r2SCAN+rVV10 gives the (10-14) facet of calcite-type indium borate (atoms: relaxed in HSE06, against: InP) an ionisation potential from a semi-local functional of 7.66 eV and an E<sub>vac</sub> − E<sub>CBM</sub> (semilocal DFT) of 4.04 eV.

G0W0@r2SCAN predicts that Rh2 Sc1 Te2 Y1 (I-42d, tetragonal) has a bandgap calculated with G0W0 of 0.77 eV.

r2SCAN+rVV10 predicts that Al1 Ge1 La1 Te1 (P-3m1, trigonal) has an incompressibility of 34 GPa.

r2SCAN+rVV10 predicts that Cd1 F6 Hg1 K2 (P2<sub>1</sub>/c, monoclinic) has a theoretical min. direct gap of 2.59 eV.

r2SCANh gives Au1 O27 Zn26 (I4/mmm, tetragonal) a ΔE<sub>f</sub> of -1.47 eV per atom.

DFT (r2SCAN) gives 1T-TaSe2 (P-3m1) a ΔE<sub>f</sub> of -0.91 eV per atom.

DFT (r2SCAN) gives calcium-ferrite-type CaCr<sub>2</sub>O<sub>4</sub> a ΔE<sub>f</sub> of -2.73 eV per atom. Measurements on it find a formation enthalpy of -1830 kJ/mol (298 K, thermochemical tables).

DFT (r2SCAN) predicts that ZnTi3N4 (R3m) has a mass density of 5.49 g/cc, an E<sub>hull</sub> (compound itself excluded from the hull) of 46 meV per atom, an E<sub>coh</sub> per atom of 5.80 eV per atom and a N(E<sub>F</sub>) of 0.23 per eV per atom.